Simulation summary

Ba2ZrTiO6 in Fm-3m, at 2.5 GPa by r2SCAN => volume 13.6 Å³ per atom
HfWSi4 in Amm2, #38 by PET-OMat-S (machine-learned potential) => volume 15.2 Å³ per atom
NaInSe2 in R-3m, #166, -1.2% uniaxial strain parallel to [1-100] by PET-OMat-S+D3(BJ) (machine-learned potential) => volume 23.5 Å³ per atom; vs experimental value: unstrained NaInSe2 (R-3m): volume 23.79 Å³/atom (diffraction)
vanadium dibromide in P-3m1, #164 by PBE+D3(BJ) (remark: not the ground state) => volume 24.9 Å³ per atom
Pb2TiZrO6 in P4/mmm, #123 by r2SCAN => volume 13.4 Å³ per atom
Nb3V3C4 in P4mm, #99, P = 2.5 GPa by PBEsol => volume 11.5 Å³ per atom
PbSnTe2 in Pmma, #51, (001) plane strained biaxially by +0.5% by PET-OMat-S (machine-learned potential) => volume 34.9 Å³ per atom
ordered Mg0.25Zn0.75O in Pmm2, #25, (001) plane strained biaxially by -3% by BLYP => volume 12.5 Å³ per atom
ideal beta-cristobalite silicon(IV) oxide, +2.4% uniaxial strain parallel to [001] by PBE => volume 17.4 Å³ per atom; vs experimental value: unstrained SiO2 (Fd-3m): volume 15.04 Å³/atom (diffraction)
Sn2Si3C2Ge3 in R3m, +2.4% biaxial strain in the (0001) plane by SevenNet-l3i5 (machine-learned potential) => volume 19.6 Å³ per atom
Pr2Cr3Mn9P7 in P-6, #174 by PBE => volume 13.5 Å³ per atom
tungsten(IV) sulfide in P6_3/mmc, #194, (0001) plane strained biaxially by -1.5% by GFN1-xTB (tight binding) => volume 16.7 Å³ per atom; vs experimental value: unstrained WS2 (P63/mmc): volume 17.68 Å³/atom (diffraction)
double perovskite barium zinc tungstate, +1.2% uniaxial strain parallel to [110] by PBEsol => volume 13.3 Å³ per atom; vs experimental value: unstrained Ba2ZnWO6 (Fm-3m): volume 13.37 Å³/atom (diffraction)
MoReS2Se2 in P3m1, #156 by PBE+D3(BJ) => volume 18.0 Å³ per atom
BiSbTe3 in Cc by PET-MAD-S 1.6 (machine-learned potential) => volume 35.4 Å³ per atom
ferroelectric orthorhombic hafnium(IV) oxide, (001) plane strained biaxially by +2% by SevenNet-0 (machine-learned potential) => volume 11.6 Å³ per atom; vs experimental value: unstrained HfO2 (P21/c): volume 11.53 Å³/atom (diffraction)